Simulation summary

1. Mn4VFeTi2N2 (I4/mmm): DFT-r2SCAN (remark: doubtful) total magnetic moment per atom 1.2 μ_B/atom
2. Y2CrAlO6 (P4/mmm, #123): M05-2X (remark: not the ground state) total magnetic moment per atom 0.3 μ_B/atom
3. VZr2SSe5 (Cm, #8): rev-vdW-DF2 total magnetic moment per atom 0.1 μ_B/atom
4. ScNiO3 (Pnma, #62), ↑↓↑↓ spin stacking of (001) planes: DFT-HSE06 total magnetic moment per atom 0.0 μ_B/atom
5. KGdO2 (R-3m, #166): DFT-HSE06 total magnetic moment per atom 1.8 μ_B/atom
6. α-oxygen (C2/m, #12), initial space group C2/m: DFT-r2SCAN total magnetic moment per atom 1.0 μ_B/atom
7. Ir3Co4 (R3m, #160), uniaxially strained by +2% along [1-100], zero transverse strain: DFT-r2SCAN total magnetic moment per atom 1.2 μ_B/atom
8. CsNpAgS3 (Cmcm, #63), +1.2% equibiaxial strain in (001): DFT-r2SCAN total magnetic moment per atom 0.5 μ_B/atom
9. MgV2O5 (Cmcm, #63), uniaxial strain ∥ [001]: -1.2%: DFT-HSE06 total magnetic moment per atom 0.2 μ_B/atom
10. V3Mn4Si (Pmmm, #47): DFT (LDA) total magnetic moment per atom 0.1 μ_B/atom
11. VPt2S6 (R-3), spins ferromagnetic: r²SCAN+rVV10 total magnetic moment per atom 0.1 μ_B/atom
12. L21 FeCo2Ge, +2% biaxial strain parallel to (001), zero out-of-plane strain: mBEEF total magnetic moment per atom 1.5 μ_B/atom [experiment: unstrained FeCo2Ge (full-Heusler, Fm-3m): saturation moment per atom = 1.385 μB]
13. UCu2 (Cmcm, #63): DFT-PBEsol total magnetic moment per atom 0.8 μ_B/atom
14. TaNi7 (Fm-3m, #225), uniaxial strain ∥ [110]: +1.5%: DFT-r2SCAN (remark: doubtful) total magnetic moment per atom 0.3 μ_B/atom
15. Fe4Ni2GaGe (P-4m2, #115): DFT-PBEsol total magnetic moment per atom 1.2 μ_B/atom
16. NaTi2Cl6 (P-31m): DFT-r2SCAN total magnetic moment per atom 0.3 μ_B/atom
17. MnSn2 (I4/mcm): optPBE-vdW total magnetic moment per atom 0.6 μ_B/atom
18. BaCaFeN2 (C2/m, #12): DFT-HSE06 total magnetic moment per atom 0.4 μ_B/atom
19. MgMnIrPt (F-43m, #216): HSEsol (remark: not the ground state) total magnetic moment per atom 1.2 μ_B/atom
20. CoC4N2H4I2 (Cmmm): rev-vdW-DF2 total magnetic moment per atom 0.1 μ_B/atom
21. HgRhF6 (R-3, #148): DFT-PBEsol total magnetic moment per atom 0.1 μ_B/atom
22. UAu2Sn (R-3m, #166): v2-sregTM total magnetic moment per atom 0.0 μ_B/atom
23. CrPdP (P-62m), spins parallel: DFT-PBEsol total magnetic moment per atom 1.0 μ_B/atom
24. TiCr2NbO8 (C222, #21): AM05 total magnetic moment per atom 0.4 μ_B/atom
25. Co11Si5 (Pm-3m, #221): DFT (LDA) total magnetic moment per atom 0.6 μ_B/atom
26. GdZrSb (I4/mmm, #139), at 4 GPa: PBEsol+SOC total magnetic moment per atom 2.5 μ_B/atom
27. ScMn2B6 (Immm, #71), ↑↓↑↓ spin stacking of (010) planes: DFT-r2SCAN total magnetic moment per atom 0.0 μ_B/atom
28. FePd7 (Fm-3m), +1.5% biaxial strain in the (110) plane: DFT-PBEsol total magnetic moment per atom 0.7 μ_B/atom
29. FeCo2Ir2ZnGa2 (P-4m2): DFT-HSE06 total magnetic moment per atom 0.8 μ_B/atom
30. CoPt2Ni8 (C2/m), +1% biaxial strain in the (010) plane, other dimensions held: DFT-r2SCAN total magnetic moment per atom 0.8 μ_B/atom
31. MnCoAl (I4mm): DFT-PBEsol total magnetic moment per atom 1.0 μ_B/atom
32. Pt2FeNi2Si2 (C2/m, #12), up-up-down spin configuration: DFT-r2SCAN total magnetic moment per atom 0.1 μ_B/atom